{"formula": "NbP", "sg": "I41md", "xc": "DFT-PBEsol", "incompressibility [GPa]": 203, "measured": "bulk modulus 207 GPa (synchrotron XRD in a diamond anvil cell)"}
{"formula": "Ni₂PtGeSi₂", "sg": "Pmm2, No. 25", "xc": "DFT-PBEsol", "incompressibility [GPa]": 176}
{"formula": "CsAu3SbCl", "sg": "P3m1", "xc": "PET-MAD-S 1.6+D3(BJ) (machine-learned potential)", "remark": "doubtful: it relaxed to a cell whose proportions differ from the given one's by over 8%", "incompressibility [GPa]": 20}
{"formula": "HgMg₂SeTe₂", "sg": "I4̄m2, No. 119", "case": "on the lattice of Cd2HgSeTe2", "xc": "PET-OMAD-S (machine-learned potential)", "incompressibility [GPa]": 34}
{"formula": "Li2In2SeS3", "sg": "C2", "xc": "DFT-PBEsol", "incompressibility [GPa]": 38}
{"formula": "Sn₃S₂Se", "sg": "P3̄m1, No. 164", "case": "on the lattice of Pb3S2Se", "xc": "PET-MAD-S 1.6 (machine-learned potential)", "incompressibility [GPa]": 39}
{"formula": "2H-SnS₂", "sg": "P3̄m1, No. 164", "xc": "DFT (LDA)", "incompressibility [GPa]": 42, "measured": "bulk modulus 27.9 GPa"}
{"formula": "PbSiGe₂", "sg": "P4̄m2, No. 115", "case": "on the lattice of SnSiGe2", "xc": "DFT-PBE", "incompressibility [GPa]": 63}
{"formula": "Cs₂FBr", "sg": "P4/mbm, No. 127", "xc": "vdW-DF-C09", "incompressibility [GPa]": 22}
{"formula": "Ba2TiPbO6", "sg": "Amm2", "xc": "SevenNet-l3i5 (machine-learned potential)", "incompressibility [GPa]": 90}
{"formula": "cubic AlLaO₃", "xc": "DFT-PBEsol", "incompressibility [GPa]": 209, "measured": "AlLaO3 (R-3c): bulk modulus 190 GPa"}
{"formula": "cubic BAs", "xc": "rev-vdW-DF2", "incompressibility [GPa]": 134, "measured": "bulk modulus 142 GPa (cubic, single crystal)"}
{"formula": "H₁₂CuGeN₂O₆", "sg": "P1̄, No. 2", "xc": "SevenNet-0+D3(BJ) (machine-learned potential)", "remark": "doubtful: it relaxed to a cell whose proportions differ from the given one's by over 8%", "incompressibility [GPa]": 49}
{"formula": "Mn₃CrNaO₈", "sg": "P1̄, No. 2", "xc": "PET-OMat-S (machine-learned potential)", "incompressibility [GPa]": 53}
{"formula": "FeRuTe₄", "sg": "P2/m, No. 10", "xc": "MACE-MPA-0 (machine-learned potential)", "incompressibility [GPa]": 92}
{"formula": "CuInAsCl", "sg": "I212121", "xc": "PET-MAD-S 1.6 (machine-learned potential)", "incompressibility [GPa]": 44}